Computed values

- Rb₇Mn₄F₁₈ in R3m, rhombohedral: r²SCAN+U atomic volume 21.3 Å³ per atom
- Cs₂PdPt₂Se₄ in Fmmm, orthorhombic: r²SCAN+rVV10 atomic volume 28.4 Å³ per atom
- ThCoSbAs in P4/nmm, tetragonal: PBE atomic volume 21.6 Å³ per atom
- RbNpO4 in Amm2: PBE atomic volume 19.6 Å³ per atom
- UAu₂Al₂ in P4/nmm, tetragonal: r²SCAN atomic volume 19.9 Å³ per atom
- TlRuF₆ in R3̄, rhombohedral: r²SCAN atomic volume 15.5 Å³ per atom
- BaPtO₃ in P6₃/mmc, hexagonal: r²SCAN atomic volume 15.3 Å³ per atom
- La₆GaBr₇ in Fm3̄m, cubic: r²SCAN+U atomic volume 33.6 Å³ per atom
- Bi₂Ge₂Se₅ in P3̄m1, trigonal: r²SCAN+D4 atomic volume 26.4 Å³ per atom
- InTi6S8 in P-6: r²SCAN atomic volume 17.7 Å³ per atom
- CsTc₃Sb₅ in P6/mmm, hexagonal: r²SCAN atomic volume 29.6 Å³ per atom
- Hg2Pd2Se3S in P1: optB86b-vdW atomic volume 22.8 Å³ per atom
- NiCoSe₄ in P2₁/c, monoclinic: r²SCAN atomic volume 17.6 Å³ per atom
- Pb₂InSbO₆ in R3, rhombohedral: r²SCAN+rVV10 atomic volume 13.6 Å³ per atom
- Lu₂ZrO₃F₄ in Aem2, orthorhombic: r²SCAN atomic volume 11.5 Å³ per atom
- Sb in P4₁32, cubic: PBE atomic volume 30.7 Å³ per atom [measured: Sb (R-3m): volume 29.99 Å³/atom (78 K, diffraction)]
- BrF in Cc: r²SCAN+rVV10 atomic volume 21.9 Å³ per atom
- SrY₂Se₄ in C2/m, monoclinic: HSEsol atomic volume 29.9 Å³ per atom
- BeAl₂C₂ in R3̄m, rhombohedral: PBE atomic volume 10.2 Å³ per atom
- CoNiBe₂ in Fm3̄m, cubic: LDA atomic volume 8.2 Å³ per atom
- Cu₃SnSe₂S₂ in Pmn2₁, orthorhombic: PBE atomic volume 21.4 Å³ per atom
- NaPO₂F₂ in P4̄2₁m, tetragonal: rev-vdW-DF2 atomic volume 16.3 Å³ per atom
- KCoAsO₄ in R3̄, rhombohedral: r²SCAN+U+rVV10 atomic volume 14.9 Å³ per atom
- B₄C in R3̄m, rhombohedral: r²SCAN+rVV10 atomic volume 16.4 Å³ per atom
- Cs₂CeI₄Br₂ in I4/mmm, tetragonal: r²SCAN+rVV10 atomic volume 43.0 Å³ per atom
- Ti₂ZnGa in P4/mmm, tetragonal: r²SCAN atomic volume 15.5 Å³ per atom
- SrMn₂O₅ in Cmmm, orthorhombic: r²SCAN+U atomic volume 10.5 Å³ per atom
- Pb2P2Se6 in P-31c: r²SCAN+rVV10 atomic volume 28.6 Å³ per atom
- Sc₂CO in I4₁/amd, tetragonal: r²SCAN atomic volume 11.9 Å³ per atom
- Pb2Fe2O5 in Fdd2: r²SCAN+U atomic volume 16.2 Å³ per atom
- tetragonal MnCuAs: r²SCAN atomic volume 15.1 Å³ per atom
- CsAs₂F₇ in C2/m, monoclinic: r²SCAN atomic volume 18.4 Å³ per atom